First-principles data

hexagonal antiperovskite Ba3SbN in No. 194, interstitial N (N_{i}) | HSE06 | transition level above valence band (+2/+1): 0.17 eV | transition level below conduction band (+2/+1): 1.26 eV | transition level above valence band (+1/0): 0.60 eV | transition level below conduction band (+1/0): 0.84 eV | transition level above valence band (0/-1): 0.92 eV | transition level below conduction band (0/-1): 0.51 eV
CaPd2F11 in I4/mcm, (100) surface, ending in half a plane of CaF over 2 F | r2SCAN (remark: The work function lies outside the usual range, so it may be wrong) | outer atoms move out from slab middle (F): -0.03 Å | outer atoms move out from slab middle (Ca): -1.59 Å
double perovskite Ba2MgMoO6 | r2SCAN | volume: 13.3 Å³/atom
Ni3(O2)4 in No. 148 | r2SCAN | magnetisation: 0.13 T | spin polarisation at Fermi level: 38 %
(1 1 0) pyroxene SrCoGe2O6 surface, outermost layer O, subsurface CoO | r2SCAN+U | moment within spheres of topmost atoms (Co): 2.50 μB
K4Na2Si6O15 in No. 15, F dopant on an O site (F_{O}), 8f site at (0.14, 0.11, 0.62) | r2SCAN with HSE06 band edges | emission width at 300 K (hole capture at charge -1): 0.90 eV
In2Ta3Se6 in No. 187 | r2SCAN+rVV10 | volume: 22.5 Å³/atom
Ba0.2Sr1.8CuO3 in Immm, random alloy | r2SCAN | formation energy: -2.30 eV/atom
Pb2CdO2Br2 in C2/m | HSE06 | calculated layer band gap: 3.95 eV
gallium mononitride, Si diffusing interstitially, +4 charge state | CCSD(T) embedded in RPA+ (remark: In r2SCAN another form that isn't compact lies up to 0.1 eV below the one that the barrier counts from; this method missed its lab check) | migration barrier (within the (0 0 1) plane): 2.01 eV
K4SnO4 in P-1, interstitial K | r2SCAN with HSE06 band edges | transition level above valence band (+1/0): 3.89 eV | transition level below conduction band (+1/0): 0.12 eV
stannous telluride in No. 62, Mg dopant on a Sn site (Mg_{Sn}), Δμ at the growth limit of lowest defect ΔH_f | r2SCAN+rVV10 with HSE06 band edges | formation energy with Fermi level at valence band top (charge 0): 0.74 eV | formation energy with Fermi level at valence band top (charge -2): 2.62 eV
(0 1 1) BaSr3Co4O12 surface in No. 1, outermost layer 2 Sr, subsurface 2 O, from the bulk band edges | r2SCAN+U | ionization potential: 4.83 eV
NaY(PO4)F in C2/m, N on O's site, site 8j at 0.19 0.32 0.65 | DD-RSH-CAM | transition level above valence band (+3/+2): 0.74 eV | transition level below conduction band (+3/+2): 9.23 eV | transition level above valence band (0/-1): 4.78 eV | transition level below conduction band (0/-1): 5.19 eV
hafnium zirconate in No. 7, W-Sr pair (W_{Hf}–Sr_{Hf}), atomically ordered alloy | HSE06 | binding energy (positive if they attract) (Fermi level at mid-gap): 0.89 eV | binding energy (positive if they attract) (between neutral defects): 5.01 eV
MnFeSe2 in No. 115 | r2SCAN+rVV10 | exfoliation energy: 18.9 meV/Å² | exfoliation energy: 75 meV/atom | layer ionisation energy: 5.41 eV | layer electron affinity: 4.79 eV | layer thickness between outermost nuclei: 3.00 Å
diamond-cubic Ge in Fd-3m, Bi on Ge's site | DD-RSH-CAM | transition level above valence band (+1/0): 0.69 eV | transition level below conduction band (+1/0): 0.00 eV [observed: Ge (Fd-3m): defect level below the conduction band = 12.8 meV (for Bi, donor), defect level below the conduction band = 0.012 eV (for Bi, donor, impurity concentration below 5e15 cm-3)]
(2 0 -1) vanadium(IV) fluoride surface in No. 14, outermost layer F, subsurface F, F, V and F, from the bulk band edges | HSE06 | ionization potential: 10.43 eV
(0001) γ-gallium monoselenide surface in No. 160, outermost layer Se, subsurface Ga, from the bulk band edges | HSE06 | ionization potential: 5.49 eV [observed: GaSe (P-6m2): ionisation energy = 5.4 eV (ultraviolet photoemission in ultrahigh vacuum)]
tetragonal yttrium orthoniobate in No. 88, Cl dopant on an O site (Cl_{O}) | HSE06 | transition level above valence band (+1/0): 3.97 eV | transition level below conduction band (+1/0): 1.49 eV | transition level above valence band (0/-1): 4.29 eV | transition level below conduction band (0/-1): 1.16 eV
HgCd2Se2S in Cmc21, interstitial H | HSE06 | transition level above valence band (+1/0): 1.20 eV | transition level below conduction band (+1/0): 0.00 eV
monoclinic zirconium(IV) oxide, Sr dopant on a Zr site (Sr_{Zr}) | PBE0 (remark: the host may rearrange around Sr_Zr(0)) | transition level above valence band (0/-2): 1.67 eV
monoclinic lanthanum dititanate, H interstitial defect (H_{i}) | DD-RSH-CAM | emission width at 300 K (hole capture at charge 0): 0.80 eV
M-YTaO4 in C2/c, Cl on O's site, site 8f at 0.16 0.29 0.66 | r2SCAN with HSE06 band edges (remark: further charges may be stable) | zero phonon line (hole capture at charge 0): 4.26 eV | relaxation energy (hole capture at charge 0): 1.02 eV | mean phonon energy (hole capture at charge 0): 66 meV | lower bound on the Huang Rhys factor (hole capture at charge 0): 15.6 | classical barrier to nonradiative capture (hole capture at charge 0): 2.55 eV | emission peak if radiative (hole capture at charge 0): 3.23 eV